Calculated properties

We ran revTPSS on scheelite SrWO4 (I41/a) and found that its theoretical direct band gap is 4.57 eV. We ran PBE0 on MgTe2O5 (Pbcn, orthorhombic) and found that its theoretical direct band gap is 4.11 eV. When La4FeSb2Se10 (Pbcm) is calculated with r2SCAN0, the theoretical direct band gap is 2.75 eV. Experiment gives RbPb2Br5 (I4/mcm) an optical gap of 3.47 eV (polarized optical absorption edge). We ran B3LYP on RbPb2Br5 (I4/mcm, tetragonal) (lattice parameters and atomic positions from r2SCAN+rVV10) and found that its theoretical direct band gap is 4.33 eV. When Tl4Ta2S11 (P-1, triclinic) (lattice parameters and atomic positions from r2SCAN+rVV10) is calculated with G0W0@r2SCAN, the theoretical direct band gap is 2.49 eV. When Cu3NbSe4 (P-43m) is measured, the smallest direct gap is 2.45 eV (powder, optical absorption). When sulvanite Cu3NbSe4 (P-43m) is calculated with hybrid DFT (HSE06), the theoretical direct band gap is 2.79 eV. We ran vdW-DF3-opt2 on Ca3Fe2Si3O12 garnet and found that its theoretical direct band gap is 0.94 eV. As measured, CdSnP2 (I-42d) has a band gap of 1.14 eV. We ran HSE06+D3 on chalcopyrite CdSnP2 (I-42d) and found that its theoretical direct band gap is 1.37 eV. Experiment gives SrBi2Nb2O9 (Cmc21) a band gap of 3.43 eV (orthorhombic). When Aurivillius-phase SrBi2Nb2O9 (Cmc21, orthorhombic) is calculated with MS2, the theoretical direct band gap is 2.64 eV. As measured, KBr (Fm-3m) has a band gap of 7.5 eV (NaCl structure, approximate value). We ran r2SCAN0 on rock-salt KBr (Fm-3m, cubic) and found that its theoretical direct band gap is 6.65 eV. We ran PBE0 on Bi3O4Cl (C2/c) (on the r2SCAN structure) and found that its theoretical direct band gap is 4.30 eV. As measured, AlAs (F-43m) has a smallest direct gap of 3.03 eV (zincblende, 300 K, excitonic gap, photoluminescence). We ran hybrid DFT (HSE06) on zinc-blende AlAs (F-43m) and found that its theoretical direct band gap is 2.85 eV. When AlBr3 (P21/c) is calculated with HSE06+D3, the theoretical direct band gap is 5.26 eV. In the lab, CsSc(SeO3)2 (Pnma) shows an optical gap of 5.2 eV (298 K, UV-vis diffuse reflectance). When CsSc(SeO3)2 (Pnma) (on the r2SCAN structure) is calculated with G0W0@PBE, the theoretical direct band gap is 7.01 eV. We ran hybrid DFT (HSE06) on rock-salt MnO (Fm-3m) (on the r2SCAN+U structure) and found that its theoretical direct band gap is 3.56 eV. We ran BLYP on ilmenite CoTiO3 and found that its theoretical direct band gap is 0.35 eV. As measured, Cs5P5Se12 (P-4) has an optical gap of 2.17 eV (approximate, absorption edge). When Cs5P5Se12 (P-4, tetragonal) (lattice parameters and atomic positions from r2SCAN+rVV10) is calculated with r2SCANh, the theoretical direct band gap is 2.43 eV. When LiClO4 (Pnma, orthorhombic) is calculated with B3LYP, the theoretical direct band gap is 8.38 eV. When orthorhombic LiBH4 is calculated with hybrid DFT (HSE06), the theoretical direct band gap is 8.38 eV. Measurements on SnSe (Pnma) find a smallest direct gap of 1.2 eV (orthorhombic, 300 K). We ran hybrid DFT (HSE06) on orthorhombic SnSe (Pnma, orthorhombic) and found that its theoretical direct band gap is 1.39 eV. In the lab, GeO2 (P3121) shows a band gap of 6.6 eV (hexagonal, quartz type). We ran hybrid DFT (HSE06) on alpha-quartz GeO2 (P3121, trigonal) and found that its theoretical direct band gap is 5.60 eV. When Zn2MoO4(TeO3) (P21, monoclinic) (with r2SCAN cell and atomic positions) is calculated with LC-ωPBE, the theoretical direct band gap is 10.14 eV. We ran r2SCANh on Th2Se5 (Pbcn, orthorhombic) and found that its theoretical direct band gap is 1.61 eV. In experiments on PbCuAsS3 (Pmn21), the band gap is 1.33 eV (295 K). When seligmannite PbCuAsS3 is calculated with r2SCAN+D4, the theoretical direct band gap is 1.07 eV.